First-principles data

crystal & space group & system & theory & remark & result & observed \\
\hline
B$_{10}$Gd$_{2}$Pt & Pbam, orthorhombic & - & PBE+U & - & net magnetization 0.0 μ_B/atom & - \\
MoRu & P-6m2, hexagonal & in the unit cell of RuIr & DFT-PBE & - & density of states N(E) averaged over approximately E$_{F}$ ± 0.2 eV 0.874 states/eV per atom; Fermi velocity averaged over the Fermi surface 5.319 10⁵ m/s & - \\
GaInSe$_{2}$ & R3m, rhombohedral & - & PBE+D3(BJ) & without LO-TO splitting & highest Γ-point phonon frequency 263 1/cm & - \\
AsFe$_{2}$Sb & Amm2, orthorhombic & (001) biaxial strain, ε = +2% & DFT-PBEsol & - & density of states N(E) averaged over approximately E$_{F}$ ± 0.4 eV 1.006 states/eV per atom; spin polarisation near the Fermi level -39.97 %; largest on-site spin moment 1.372 μ_B; ΔE vs. the undeformed cell 8.295 meV/atom; average in-plane normal stress (+ tensile, − compressive) 4.218 GPa & - \\
PbSrTi2O6 & P4mm & on the lattice of BaSrTi2O6 & DFT-PBE & - & calculated VBM–CBM gap 1.9 eV & Pb0.5Sr0.5TiO3 (alloy): optical gap = 3.55 eV (film) \\
GdO$_{4}$Ta & P2/c, monoclinic & (001) biaxial strain, ε = +2% & DFT-PBEsol & - & atomic volume 13 Å³ per atom & unstrained GdO4Ta (P2/c): volume = 12.61 Å³/atom (diffraction) \\
cubic H$_{2}$Lu & - & (110) biaxial strain, ε = -0.75% & DFT-r2SCAN & without LO-TO splitting & highest Γ-point phonon frequency 1235 1/cm & unstrained H2Lu (Fm-3m): highest zone-centre phonon = 1200 cm⁻¹ (powder, Raman spectroscopy) \\
CoF$_{9}$K$_{3}$Mn$_{2}$ & P-1, triclinic & - & PBE+U & - & largest on-site spin moment 4.650 μ_B & - \\
Zr2HfSiO8 & Cmmm & - & DFT-r2SCAN & - & calculated lowest direct band-gap energy E$_{dir}$ 3.019 eV & - \\
Li$_{8}$O$_{6}$Sn & R-3, rhombohedral & (10-10) biaxial strain, ε = +2% & PBE+D3(BJ) & - & electron band mass 0.57 m_e & - \\
Co$_{3}$Cu & Cmmm, orthorhombic & - & WC & - & net magnetization 1.2 μ_B/atom & - \\
Al$_{7}$NiPt$_{2}$Ru$_{4}$ & P4mm, tetragonal & -1.2% strain applied along the [110] axis & MACE-MPA-0 (machine-learned potential) & - & atomic volume 14 Å³ per atom & - \\
AlCu$_{2}$GaO$_{4}$ & P-3m1, trigonal & - & PBE0 & - & calculated lowest direct band-gap energy E$_{dir}$ 4.598 eV & - \\
C$_{2}$GeMn$_{6}$Sn & P4/mmm, tetragonal & +2% strain applied along the [001] axis & DFT-PBE & - & density of states N(E) averaged over approximately E$_{F}$ ± 0.2 eV 0.783 states/eV per atom; spin polarisation near the Fermi level -39.44 %; largest on-site spin moment 1.645 μ_B; ΔE vs. the undeformed cell 4.689 meV/atom & - \\
AlBN$_{2}$ & P3m1, trigonal & - & PET-OMat-S (machine-learned potential) & - & atomic volume 8 Å³ per atom & - \\
Hf2S3O & P21 & -2.4% biaxial strain in the (001) plane & DFT-PBE & - & electron band mass 0.86 m_e & - \\